How well do first-principles methods describe CsCl-type CeHg (Pm-3m)?

Volume: calculated: DFT (r2SCAN) 28.65 Å³/atom | expt.: 27.61 Å³/atom (diffraction)